Computed values

crystal	space group	system	theory	remark	result	experimental value
Hg$_{2}$Zn$_{6}$S$_{7}$Se	P3m1, trigonal	(11$\bar{2}$0) in-plane biaxial strain of -1%	GGA-PBE	-	hole mass (harmonic mean over directions) 0.499 m_e; energy relative to the unstrained cell 1.773 meV/atom; mean in-plane stress, positive in tension -1.090 GPa	-
anti-Ruddlesden–Popper Ca4As2O	I4/mmm	-	GGA-PBEsol	-	hole mass (harmonic mean over directions) 0.326 m_e	-
Ba$_{2}$SrTi$_{3}$O$_{9}$	Cmmm, orthorhombic	at 20 GPa	r²SCAN	doubtful	hole mass (harmonic mean over directions) 1.112 m_e	-
ordered Ge$_{0.2}$Si$_{0.8}$C	R3m, rhombohedral	-	GGA-PBEsol	-	hole mass (harmonic mean over directions) 0.584 m_e	-
B$_{4}$N$_{3}$P	R$\bar{3}$m, rhombohedral	[1$\bar{1}$00]–[11$\bar{2}$0] shear strain: +4.5%	GLLB-SC	-	hole mass (harmonic mean over directions) 1.247 m_e	-
SnGeSi$_{2}$O$_{8}$	Pm, monoclinic	at 2.5 GPa	GGA-PBE	-	hole mass (harmonic mean over directions) 1.447 m_e	-
zinc silicon nitride	R3m, rhombohedral	at 15 GPa	r²SCAN	-	hole mass (harmonic mean over directions) 0.741 m_e	-
wurtzite ZnS	P63mc	-0.75% biaxial strain in the (10-10) plane	GGA-PBEsol	-	hole mass (harmonic mean over directions) 0.470 m_e; energy relative to the unstrained cell 1.077 meV/atom; mean in-plane stress, positive in tension -1.055 GPa	unstrained ZnS (P63mc): hole mass 0.49 m_e (in the basal plane, top)